At the r2SCAN+D4 level, C16H15N3 (P-1) shows a cell volume per atom of 8.9 Å3/atom. At the r2SCAN+U+rVV10 level, Na4CuO3 (Cc) shows a cell volume per atom of 14.2 Å3/atom. According to r2SCAN, Ca5(BO3)3F (Cm) has a cell volume per atom of 12.6 Å3/atom. Measurements on it find a volume of 12.59 Å³/atom (diffraction). According to HSE06, KLaO2 (R-3m) has a cell volume per atom of 18.6 Å3/atom. Measurements on it find a volume of 18.49 Å³/atom (diffraction).